* Al₄La₃Ge₂ (No. 12): r2SCAN meta-GGA density of states within about 0.4 eV of the Fermi level 0.354 states/eV per atom
* VHfO₄, (001) slab, thickness ≈ 10 Å, indexed as {110} in the underlying tetragonal cell: DFT-LDA density of states within about 0.2 eV of the Fermi level 0.368 states/eV per atom, spin polarisation near the Fermi level 99.85 %, largest spin moment on one atom 1.233 μB
* ordered SnS₁.₅Te₀.₅ (No. 12): r2SCAN+D3(BJ) volume 26 Å³ per atom
* Fe5As (Cmmm): GGA-PBEsol (remark: without LO-TO splitting) highest zone-center phonon 317 cm⁻¹
* Mo₄Ta₅Hf (No. 123): r2SCAN+rVV10 density of states within about 0.2 eV of the Fermi level 0.882 states/eV per atom
* CuSiO3 (Pmma), Mg substituting for Si, 1 in 8: GW (G0W0@HSE06) (remark: not the ground state; doubtful) theoretical widest gap near the Fermi level 2.477 eV, theoretical gap between filled and empty levels 2.477 eV; vs lab value: undoped CuSiO3 (dehydrated dioptase, R-3): band gap = 3.52 eV (powder, 300 K, UV-VIS reflectance)
* Ta₈Ti (No. 139), (110) surface, d_slab = 13.9 Å: r2SCAN meta-GGA theoretical band gap 0.0 eV
* PtFe₂ (No. 227): GGA-PBEsol density of states within about 0.4 eV of the Fermi level 0.872 states/eV per atom, spin polarisation near the Fermi level -3.12 %, largest spin moment on one atom 2.259 μB
* triclinic WCuO₄, Ca_W defect, on 1 of 4 sublattice sites: AM05 (remark: not the ground state; doubtful: it includes the strain energy of another functional's geometry) substitution energy 4.8 eV
* AgV₄Te₈ (No. 119), neutral v_Te defect (4-fold site), 26-atom cell, μ_i = μ_i(pure element): GGA-PBEsol formation energy 1.9 eV
* ZnCd₂S₂Te (No. 156): GGA-PBEsol lowest optical phonon at the zone centre (negative if imaginary) 30.34 cm⁻¹
* Cu₈NiCoPt₄ (No. 10): PET-OMat-S (machine-learned potential) volume 13 Å³ per atom
* WMoSeTe3, sheet: r2SCAN meta-GGA (remark: doubtful) electron affinity 4.0 eV
* Pb₈PdAg (No. 21): EAM (force field) highest zone-centre vibration of the computed cell 121.6 cm⁻¹
* ZnAs₂ (No. 98), neutral V_Zn defect, arsenic-rich, 24 atoms/cell: HSE06 hybrid DFT (remark: doubtful: it includes the strain energy of another functional's geometry) formation energy 2.2 eV
* Al6N5P (P31m), neutral N vacancy (site 2 of 2), 36-atom cell: PBE0 theoretical widest gap near the Fermi level 2.003 eV, theoretical gap between filled and empty levels 1.449 eV, net spin moment of the cell 1 μB, largest spin moment on one atom 0.081 μB